Simulation summary

[DFT-PBEsol] K₄HI₃ [No. 123]: minimum optical phonon frequency ω_min at the Γ point (imaginary modes negative) = -118.1 cm⁻¹
[PBE+D3(BJ)] SbTaP2I2 [P-6m2], at 1 GPa: unit cell dimension a = 3.801 Å, unit cell dimension c = 12.38 Å, mass density = 6.630 g/cc, mean NN distance = 2.767 Å, minimum distance from Ta to its nearest neighbors = 2.481 Å, maximum distance from Ta to its first-shell neighbors = 2.481 Å
[DFT-r2SCAN] ZrTi₃Si₃Ge [No. 6]: average DOS within approximately ±0.2 eV of the Fermi level = 0.358 states/eV per atom
[DFT-PBEsol] ScGa₃B₃ [No. 160]: mass density = 4.154 g/cc, mean NN distance = 1.938 Å, unit cell dimension a = 7.789 Å, unit cell dimension c = 6.540 Å, ⟨dNN⟩ (Sc site, 3-fold coordination) = 2.396 Å
[DFT-PBEsol] PbY₂Ta₂O₉ [No. 139], at 4 GPa: atomic volume = 12.9 Å³/atom
[PET-OMat-S (machine-learned potential)] Al₅GaN₆ [No. 157]: minimum optical phonon frequency ω_min at the Γ point (imaginary modes negative) = 202.8 cm⁻¹
[DFT-PBEsol] Co₃NiSi₈ [No. 65], at 5 GPa: unit cell dimension a = 7.457 Å, b lattice parameter = 10.57 Å, unit cell dimension c = 3.732 Å, mass density = 5.197 g/cc, mean NN distance = 2.275 Å, minimum distance from Ni to its nearest neighbors = 2.302 Å
[PET-OMat-S+D3(BJ) (machine-learned potential)] rhombohedral barium metatitanate, +1.2% biaxial strain in the (0001) plane (remark: without LO-TO splitting): highest-frequency Γ mode without LO–TO splitting = 526 cm⁻¹; vs expt.: unstrained BaTiO3 (R3m): highest zone-centre phonon = 522 cm⁻¹ (single crystal, Raman scattering)
[GFN1-xTB (tight binding)] wurtzite Si₀.₅Ge₀.₅: atomic volume = 23.2 Å³/atom
[PBE+U] Li₅Fe₇O₁₂ [No. 5]: atomic volume = 9.4 Å³/atom
[PET-OMat-S (machine-learned potential)] Cu3Sn [P63/mmc], -1% biaxial strain in the (0001) plane: energy difference ΔE with respect to the unstrained lattice = 1.389 meV per atom, avg. in-plane stress (+ = tension) = -1.544 GPa
[DFT-PBEsol] Bi₂Se [No. 141], +1.5% uniaxial strain along [001]: unit cell dimension a = 8.125 Å, unit cell dimension c = 5.706 Å, mass density = 8.762 g/cc, mean NN distance = 2.950 Å, minimum distance from Bi to its nearest neighbors = 2.950 Å, maximum distance from Bi to its first-shell neighbors = 3.207 Å
[DFT-PBE] ordered Hf₀.₅Zr₀.₅Se₂ [No. 11]: atomic volume = 23.5 Å³/atom
[PET-MAD-S 1.6+D3(BJ) (machine-learned potential)] RbH₈InN₄ [No. 85], -0.75% biaxial strain in the (001) plane: atomic volume = 11.4 Å³/atom
[PET-MAD-S 1.6 (machine-learned potential)] C5Ge3Si2 [Cm]: E_f = 0.28 eV/atom
[DFT-PBEsol] TiCo₆Ge₆ [No. 191]: unit cell dimension a = 4.961 Å, unit cell dimension c = 7.643 Å, mass density = 8.534 g/cc, mean NN distance = 2.421 Å, minimum distance from Co to its nearest neighbors = 2.380 Å, maximum distance from Co to its first-shell neighbors = 2.564 Å
[DFT (LDA)] Ta₆AuAg [No. 200]: average DOS within approximately ±0.2 eV of the Fermi level = 1.383 states/eV per atom
[PET-OMAD-S (machine-learned potential)] caesium auride [No. 221], -2.25% uniaxial strain along [111]: energy difference ΔE with respect to the unstrained lattice = 1.628 meV per atom, tension-positive uniaxial stress = -0.666 GPa
[DFT-PBE] sinoite (disilicon dinitride oxide), +2.4% uniaxial strain along [010]: maximum distance from N to its first-shell neighbors = 1.752 Å, mean transverse strain ε_trans = -0.437 %
[DFT-PBEsol] Pb₂HfTiO₆ [No. 225]: atomic volume = 13.0 Å³/atom
[HSE06+D3(BJ)] w-BN [P63mc], +0.5% biaxial strain in the (10-10) plane: calculated lowest direct band-gap energy E_dir = 9.929 eV; vs expt.: BN (hexagonal (layered), P63/mmc): smallest direct gap = 6.42 eV (film, 300 K, photocurrent excitation spectroscopy)
[DFT-PBEsol] InGa₃Al₂P₆ [No. 115], -2% biaxial strain in the (110) plane (remark: doubtful): mean high-frequency relative permittivity = 9.944, long-wavelength index of refraction (isotropic average) = 3.153
[DFT-PBEsol] Zr₂Ti₂NbN₅ [No. 71], +1.5% biaxial strain in the (100) plane: average DOS within approximately ±0.2 eV of the Fermi level = 0.392 states/eV per atom, avg. in-plane stress (+ = tension) = 7.799 GPa
[PBE+D3(BJ)] C, sheet: work function = 4.41 eV